Computed values

r2SCAN meta-GGA predicts that the (11-20) surface of Y2Mg2Si2Te (space group R3m) has a non-dissociative NH3 adsorption energy with the r2SCAN functional of -1.30 eV.

r2SCAN meta-GGA predicts that Si2Ta3Ti (space group Cmmm, orthorhombic) has a total magnetic moment per atom of 0.00 μ_B/atom.

r2SCAN meta-GGA gives N9O3Zr8 (space group R-3, rhombohedral) a total magnetic moment per atom of 0.00 μ_B/atom.

r2SCAN meta-GGA gives Al8Mn5 (space group I4/m, tetragonal) (no spin) a mass density of 4.86 g/cm3, an E_coh per atom of 3.46 eV/atom and a Fermi-level density of states of 0.168 per eV per atom.

r2SCAN+D4 predicts that Ir4Li3Te12Zr2 (space group P-3m1, trigonal) has a ΔH_f of -0.68 eV/atom.

r2SCAN meta-GGA predicts that Fe2NiO4 (space group Imma, orthorhombic) has a minimum site-exchange energy of two unlike atoms of -0.06 eV.

HSE06 hybrid DFT gives GaO6Y3 (space group Cmc21, orthorhombic) a computed min. direct gap of 5.57 eV. Experimentally, GaO6Y3 (Cmc21) has a band gap of 5.49 eV (powder, UV-visible absorption).

r2SCAN meta-GGA predicts that the Mo2N6Pd2Ta5(0001) surface (space group P63/mmc, hexagonal) has a non-dissociative H2 adsorption energy with the r2SCAN functional of -0.27 eV.